[r2SCAN+D3(BJ)-ATM] rhombohedral S₄Se₃SiY₈ (#166): density of states within about 0.4 eV of the Fermi level = 0.354 states/eV per atom
[r2SCAN meta-GGA] GaRhSe₃, Zn on the Ga site in a sheet, 1 out of 4 (remark: doubtful: the moment doesn't fit the electron count, so bands are partly filled on this k-mesh): calculated widest gap near the Fermi level = 0.951 eV, calculated gap between filled and empty levels = 0.000 eV
[HSE06 hybrid DFT] monoclinic copper(I) tetrabromoaluminate (#5): calculated band gap = 4.17 eV; vs experiment: CuAlBr4 (P-42c): optical gap = 4.39 eV (powder, diffuse reflectance onset)
[HSE12s] orthorhombic MgNiSn₂ (#65), (100)-oriented surface, film thickness 4.6 Å: calculated band gap = 0.00 eV
[r2SCAN+SOC] orthorhombic RuSiTa (#62), neutral antisite Ru on the Ta sublattice, vs. pure elements, 24 atoms/cell: defect formation energy = 0.86 eV
[r2SCAN meta-GGA] Ti2FeIr (Fm-3m), (110) surface, 8.5 Å film (remark: doubtful): work function = 4.41 eV
[GGA-PBEsol] rhombohedral AlGaHfMgO₆ (#146): mean electron mass = 0.40 m_e
[GGA-PBEsol] monoclinic ordered Sn₀.₅Ge₀.₅TeS (#5): calculated band gap = 0.40 eV